Calculated properties

compound & space group & case & functional & remark & result & measured \\
\hline
kyanite (Al$_2$SiO$_5$) & - & uniaxially strained by -2.4% along [100] & PET-OMAD-S (machine-learned potential) & - & V/N 9.1 Å³ per atom & unstrained Al2SiO5 (P-1): volume 9.13 Å³/atom (diffraction) \\
fcc Kr & No. 225 & - & PBEsol+D3+SOC & - & hole conductivity effective mass (directional harmonic mean) 1.903 m0 & - \\
Cd1 Pb3 Zr5 & No. 193 & ε$_{biax}$ = -0.5% in the (0001) plane & DFT (r2SCAN) & - & strain perpendicular to the (0001) plane 0.278 % & - \\
As1 B4 Bi1 Sb2 & No. 38 & ε$_{biax}$ = -1.6% in the (001) plane & evGW0@r2SCAN & - & computed band gap 0.82 eV & - \\
Mg3 Te4 Y1 & No. 65 & +3% biaxial strain in (001), no Poisson relaxation & DFT (r2SCAN) & - & near-Fermi-level density of states (DOS, window half-width ≈ 0.2 eV) 0.380 states/eV per atom; ΔE vs. the undeformed cell 16.48 meV atom⁻¹; ⟨σ$_∥$⟩ (tension positive) 3.002 GPa & - \\
Fe1 Li1 O2 & No. 141 & parallel spins & MS0 & doubtful & magnetization M 0.78 μ_B/atom & - \\
C1 Hf2 N4 & No. 164 & ε$_{biax}$ = +3% in the (0001) plane & DFT (LDA) & - & computed band gap 2.37 eV & - \\
Al2 Ca2 Te5 & No. 164 & - & HSE12s & - & computed band gap 1.07 eV & - \\
skippenite (Bi$_2$Se$_2$Te) & No. 166 & - & DD-r2SCANH & - & computed band gap 1.30 eV & Bi2Se2Te (alloy, R-3m): band gap 0.25 eV (ARPES at 10-80 K) \\
In1 Ir2 Mo1 & No. 123 & - & DFT-PBEsol & without LO-TO splitting & maximum zone-center phonon frequency (no LO-TO splitting) 250 cm⁻¹ & - \\
trirutile ZnTa$_2$O$_6$ & - & - & BEEF-vdW & - & V/N 11.9 Å³ per atom & ZnTa2O6 (Pbcn): volume 11.32 Å³/atom (diffraction) \\
Li1 Na1 O2 Zn1 & No. 156 & -3.6% axial strain along [0001] at fixed cross-section & vdW-DF & - & CBM effective mass 0.29 m0 & - \\